At the DFT (PBE) level, a Sn-on-Bi substitution in BiRuO3 (R3c) (substitution level 1/6) shows a substitution energy of -0.28 eV.
According to rev-vdW-DF2, a sheet of FeBr3 (R-3) (1 ML) has an ionisation energy of 6.56 eV.
According to DFT-LDA, a sheet of WMoSe4 (Cc) (2 layers) (remark: doubtful) has an electron affinity (EA) of 4.13 eV.
According to PET-OMat-S (machine-learned potential), La2NiPd3Zn3Ge3 (P3m1) has a bulk modulus B of 91 GPa.
At the DFT (PBEsol) level, ZrTa2C3 (P-3m1) shows a near-Fermi-level density of states (DOS, window half-width ≈ 0.4 eV) of 0.299 states/eV per atom.
According to PET-OMAD-S+D3(BJ) (machine-learned potential), the K2CdZnBi2(11-20) surface (P-6m2) (9.6-Å-thick slab) has a surface energy γ of 0.59 J/m².
According to DFT (PBEsol), CdSnSbBi (R3m) has a unit-cell parameter a of 4.692 Å and a c-axis length of 22.43 Å.
According to HSE06@PBE, a sheet of PbSnI4 (P2/m) (3 layers) (remark: doubtful: the step to a band edge, which was taken from another method's bands, may not hold here) has an ionisation energy of 6.25 eV.
According to DFT (PBE), alpha-quartz SiO2 has a volume per atom of 13.4 Å3/atom. In experiments on it, the volume is 12.56 Å³/atom (diffraction).
At the r2SCAN meta-GGA level, BiSbSe3 (Pnma) (remark: doubtful: it includes the strain energy of another functional's geometry) shows a formation energy of -0.35 eV atom⁻¹.
According to MACE-MPA-0 (machine-learned potential), the (110) surface of NiCu2 (C2/m) (9.9 Å film) has a surface energy γ of 1.77 J/m².
According to DFT (PBEsol), NbWMo (Fmm2) has a volume per atom of 16.1 Å3/atom.
According to DFT (PBEsol), the neutral O interstitial in CdHgSe2 (P1) (24-site supercell) has a maximum atomic displacement in the host lattice of 0.788 Å.
At the DFT (PBEsol) level, the WC-type MoP(11-20) surface (6.4-Å-thick slab) shows a surface energy γ of 2.67 J/m².
According to optB86b-vdW, the β-Ga2O3(100) surface (6.0-Å-thick slab) has an electron affinity (EA) of 4.95 eV. When it is measured, the electron affinity is 4 eV (single crystal, (100) face, photoemission spectroscopy).
At the DFT (PBEsol) level, a neutral P-on-As antisite defect (site 3 of 4) in Ga5AlP2As4 (Pm) (24-site supercell) shows an average outward breathing displacement of the defect's nearest neighbours of -0.056 Å and a maximum atomic displacement in the host lattice of 0.067 Å.
At the vdW-DF-cx level, a sheet of Ge2TeSe (Pmc21) (1 layer) shows a direction-averaged hole mass m_h (harmonic mean) of 0.199 m_e.
At the DFT (PBE) level, TaNbC2 (Pm) (remark: doubtful: the cells may differ in a second way, such as a distortion that only some of them made, so their differences needn't come from the stated change) shows a near-Fermi-level density of states (DOS, window half-width ≈ 0.4 eV) of 0.471 states/eV per atom.
According to PET-OMAD-S (machine-learned potential), the PtPdSi2(010) surface (Pmc21) (18.3-Å-thick slab) has a surface energy γ of 2.12 J/m².
At the PET-OMat-S+D3(BJ) (machine-learned potential) level, a neutral S vacancy (next to 3 Sb) in BiSb3S2Te4 (Cm) (30-atom cell, from the pure elements) shows an E_form of 1.47 eV.
At the vdW-DF-cx level, TiPtSi (F-43m) shows a theoretical band-gap energy of 0.91 eV.
According to PBE+D3(BJ), Mg2ZnCdCl8 (P-1) has a CBM effective mass of 0.45 m_e.
At the DFT-LDA level, a sheet of In2TeSe (R3m) (2 layers) (remark: doubtful) shows an ionisation energy of 5.18 eV.
At the RPBE level, the Sc2VN3(10-10) surface (P-3m1) (5.2-Å-thick slab) (remark: doubtful: it includes the strain energy of another functional's geometry) shows a surface energy γ of 2.20 J/m².
At the PET-MAD-S 1.6 (machine-learned potential) level, BeGeAs2 (R3m) shows a volume per atom of 20.0 Å3/atom.
According to GLLB-SC, the SiGe(100) surface (Pmna) (H-passivated thin film, t = 6.0 Å) has a theoretical smallest valence-to-conduction band gap at the same k-point of 2.171 eV.
According to PET-OMat-S+D3(BJ) (machine-learned potential), Ga8Te4Se3S (P3m1) has a formation energy of -0.42 eV atom⁻¹.
At the r²SCAN+rVV10 level, a neutral B self-interstitial in LaB6 (Pm-3m) (lanthanum-rich, 28 atoms/cell) (remark: doubtful: it includes the strain energy of another functional's geometry) shows an E_form of 5.06 eV.
At the DFT (PBEsol) level, Hf3Ta2C5 (Immm) shows a formation energy of -0.89 eV atom⁻¹.
According to HSE06 hybrid DFT, a sheet of As4P3Br3 has a theoretical largest eigenvalue gap in the neighborhood of the Fermi level of 1.535 eV and a theoretical highest occupied to lowest unoccupied eigenvalue gap of 1.535 eV.
At the DFT (PBEsol) level, the neutral H interstitial in NiO (R-3m) (28-site supercell) (remark: doubtful: the moment doesn't fit the electron count, so bands are partly filled on this k-mesh) shows a total spin moment per cell of 0.804 Bohr magnetons and a largest atomic spin magnetic moment of 1.261 Bohr magnetons.
According to DFT-LDA, a Mo-on-Hf substitution in HfTa2C3 (I4/mmm) (substitution level 1/5) has a near-Fermi-level density of states (DOS, window half-width ≈ 0.4 eV) of 0.311 states/eV per atom.